Calculated properties

According to DFT (PBE), fluorite-type CoSi$_{2}$ (remark: without LO-TO splitting) has a highest-frequency Γ mode without LO–TO splitting of 335 cm-1.
At the AM05 level, tetragonal Ca1 In2 Te4 [I-4] (remark: without LO-TO splitting) shows a highest-frequency Γ mode without LO–TO splitting of 182 cm-1.
According to MACE-MPA-0 (machine-learned potential), orthorhombic Ba2 Cd1 Hg1 S4 [Pmn2$_{1}$] (remark: without LO-TO splitting) has a highest-frequency Γ mode without LO–TO splitting of 313 cm-1.
At the GFN1-xTB (tight binding) level, SiGe [P-6m2] (+0.8% biaxial strain in the (10-10) plane) (remark: without LO-TO splitting) shows a highest-frequency Γ mode without LO–TO splitting of 429 cm-1. As measured, Si0.5Ge0.5 (diamond-type random alloy, Fd-3m) has a highest zone-centre phonon of 490 cm⁻¹ (film, 300 K, Raman scattering).
At the r2SCAN meta-GGA level, tetragonal Al1 Nb1 O4 [P-4m2] (remark: without LO-TO splitting) shows a highest-frequency Γ mode without LO–TO splitting of 744 cm-1.
According to SevenNet-l3i5 (machine-learned potential), Ba2SrTi3O9 [Cmmm] (remark: without LO-TO splitting) has a highest-frequency Γ mode without LO–TO splitting of 704 cm-1.
According to SevenNet-0 (machine-learned potential), ZB InP (-1.5% biaxial strain in the (001) plane) (remark: without LO-TO splitting) has a highest-frequency Γ mode without LO–TO splitting of 277 cm-1. Experiment gives unstrained InP (zinc blende, F-43m) a highest zone-centre phonon of 302 cm⁻¹ (confocal micro-Raman).
At the r2SCAN+rVV10 level, trigonal Al1 Ga1 N1 Sb1 [P3m1] (remark: doubtful: differences from other cells or methods may come from unequal k-meshes, smearings or other settings; without LO-TO splitting) shows a highest-frequency Γ mode without LO–TO splitting of 686 cm-1.
According to DFT (PBEsol), ZnLiAl [P4mm] (remark: without LO-TO splitting) has a highest-frequency Γ mode without LO–TO splitting of 348 cm-1.
According to PET-OMat-S (machine-learned potential), a sheet of Mo4S3O5 (remark: without LO-TO splitting) has a highest-frequency Γ mode without LO–TO splitting of 621 cm-1.
According to MACE-MPA-0 (machine-learned potential), hexagonal Cu1 K2 Nb1 O4 [P-6m2] (remark: without LO-TO splitting) has a highest-frequency Γ mode without LO–TO splitting of 795 cm-1.
At the MACE-MPA-0 (machine-learned potential) level, orthorhombic Ir1 Pd1 Si2 [Pmn2$_{1}$] (remark: without LO-TO splitting) shows a highest-frequency Γ mode without LO–TO splitting of 376 cm-1.
At the PET-MAD-S 1.6 (machine-learned potential) level, Sn2Ge2STe3 [Cm] (remark: without LO-TO splitting) shows a highest-frequency Γ mode without LO–TO splitting of 211 cm-1.
According to DFT (PBE), rocksalt RbF [Fm-3m] (-2% biaxial strain in the (110) plane) (remark: without LO-TO splitting) has a highest-frequency Γ mode without LO–TO splitting of 158 cm-1. Experimentally, unstrained RbF (Fm-3m) has a highest zone-centre phonon of 156 cm⁻¹ (far-infrared reflection).
At the DFT (PBEsol) level, monoclinic I6 K5 Rb1 [C2/m] (remark: without LO-TO splitting) shows a highest-frequency Γ mode without LO–TO splitting of 124 cm-1.
At the SevenNet-l3i5 (machine-learned potential) level, trigonal La1 O6 Ti1 Y2 [P3m1] (remark: without LO-TO splitting) shows a highest-frequency Γ mode without LO–TO splitting of 531 cm-1.